DFT results

At the PET-OMat-S (machine-learned potential) level, PbSn2Zn2Te5 (space group I4mm, #107) shows a lowest optical-branch frequency at the BZ center (negative for an imaginary mode) of -97.87 cm-1.

At the r²SCAN+rVV10 level, MoVPt2Se8 (space group P2/m, #10) shows a crystallographic density Dx of 7.585 g/cc, an avg. NN distance rNN of 2.522 Å, a lattice constant a of 6.394 Å, a lattice parameter b of 3.583 Å, a cell length c of 11.17 Å and a lattice angle β of the conventional cell of 90.19 °.

At the PBEsol+D3(BJ) level, ordered Cd0.2Zn0.8S0.4Se0.6 (space group Imm2, #44) (-2% (100) biaxial strain) shows a calculated minimum direct band gap of 1.513 eV.

According to DFT (r2SCAN), MgHg2S3 (space group Cc, #9) (uniaxially strained by +1.2% along [010]) has an atomic volume of 24.9 Å³ per atom.

According to AM05, CrNiCo4Al2 (space group R-3m, #166) has a total magnetic moment per atom of 0.66 Bohr magnetons per atom.

At the PET-MAD-S 1.6 (machine-learned potential) level, Ag2ScAsSe4 (space group Imma) shows a ΔHf of -0.66 eV per atom.

At the r²SCAN+rVV10 level, GeSb4S7 (space group P-3m1) (+1.5% biaxial strain in the (0001) plane, other dimensions held) shows a directionally averaged hole effective mass (harmonic mean) of 0.473 m₀, a strain energy per atom of 4.159 meV/atom and an average in-plane stress (tensile positive) of 1.923 GPa.

According to DFT (PBEsol), ZnSnO3 (space group R32, #155) has a calculated electronic band gap of 1.08 eV. When ZnSnO3 (R-3) is measured, the band gap is 3.7 eV (powder, optical absorption).

At the r²SCAN+D3(BJ) level, AgH4WNTe4 (space group I-4, #82) shows an atomic volume of 21.6 Å³ per atom.

At the DFT (r2SCAN) level, Ir4CoAl5 (space group P4/mmm, #123) (-1.2% (001) biaxial strain) shows a total magnetic moment per atom of 0.07 Bohr magnetons per atom.

According to DFT (r2SCAN), BiPO4 (space group Cmcm, #63) has a threshold energy for strong absorption (10 per micrometer) of 4.401 eV, a reflectance R at λ = 589 nm of 11.29 %, an index of refraction at 589 nm of 2.012, an extinction coefficient at 589 nm of 0.000, an index of refraction at 193 nm of 2.197 and an extinction coefficient at 193 nm of 0.775.

According to hybrid DFT (HSE06), Yb2O2S (space group P-3m1, #164) has an atomic volume of 15.3 Å³ per atom.

At the DFT (r2SCAN) level, BaAl4O7 (space group C2/c, #15) (under uniaxial strain of +3.6% in the [001] direction, other dimensions fixed) (remark: doubtful: two programs disagree under PBEsol) shows a strain energy per atom of 10.52 meV/atom.

At the r²SCAN+rVV10 level, ordered Zr0.5Ti0.5PdSi (space group R3m, #160) shows an atomic volume of 17.6 Å³ per atom.

According to SCAN+rVV10, NaLaRuH6 (space group F-43m) has a CBM effective mass of 0.75 m₀.

At the DFT (PBEsol) level, Co7LiCu4 (space group Pmm2, #25) shows a ΔHf of 0.12 eV per atom.

According to DFT (r2SCAN), Ag4SnSiS6 (space group Cm) (+4.5% shear strain between [100] and [010]) has a calculated minimum direct band gap of 0.477 eV.

According to DFT (PBEsol), SrLiBi (space group P-6m2, #187) has a bulk modulus of 30 GPa.

According to r²SCAN+D3(BJ), C2Cl4N3P (space group Cmcm, #63) has an atomic volume of 19.3 Å³ per atom.

According to DFT (PBEsol), ordered Mg0.125Hg0.875S0.625Se0.375 (space group P3m1, #156) has an atomic volume of 26.4 Å³ per atom.

At the MS-PBEl level, Pd2GeS6 (space group C2/m, #12) shows a directionally averaged hole effective mass (harmonic mean) of 1.063 m₀.

According to PET-MAD-S 1.6 (machine-learned potential), tetragonal YNbO4 (space group I41/a) (-2% biaxial strain in the (001) plane) has a strain energy per atom of 10.59 meV/atom and an average in-plane stress (tensile positive) of -7.067 GPa.

According to BEEF-vdW, Au5Ag4Bi (space group P3m1) (on the lattice of Au5In4Bi) has an average DOS within approximately ±0.2 eV of the Fermi level of 0.412 states/eV per atom.

According to hybrid DFT (HSE06), K2LiScBr6 (space group I4/m, #87) has a calculated electronic band gap of 4.57 eV.

According to SevenNet-0+D3(BJ) (machine-learned potential), KTaO2 (space group P63/mmc, #194) has a C44 of 44.27 GPa, a Poisson's ratio νH in the Hill approximation of 0.332, a speed of sound (longitudinal, polycrystalline) of 5.255 km/s, a shear sound speed (polycrystalline) of 2.634 km/s and a ΘD (elastic) of 373.9 K.

At the DFT (r2SCAN) level, CuB2GeO6 (space group R-3) (on the lattice of CdB2GeO6) shows an avg. NN distance rNN of 1.534 Å and an average Cu-site bond length (6 nearest neighbors) of 2.250 Å.

At the PET-OMat-S (machine-learned potential) level, Lu4Sb3Se (space group Pmm2, #25) shows an atomic volume of 27.8 Å³ per atom.

According to DD-RSH-CAM, C16Co3CrNO14 (space group P21/m, #11) (external pressure of 4 GPa) has a calculated minimum direct band gap of 4.722 eV.

According to DFT (LDA), TiPdAu (space group I4mm, #107) has an atomic volume of 15.2 Å³ per atom.

According to TPSS, Al2Ga2N2PAs (space group Cm) (remark: doubtful: it includes the strain energy of another functional's geometry) has a ΔHf of -0.43 eV per atom.

According to B1WC, Ga6Te2Se3S (space group P3m1, #156) has a calculated electronic band gap of 1.20 eV.

At the TM level, LaFeO3 (space group P4/mbm, #127) (remark: doubtful) shows a ΔHf of -2.53 eV per atom. Measurements on LaFeO3 (Pnma) find a formation enthalpy of -1374 kJ/mol, or -2.848 eV/atom (298 K).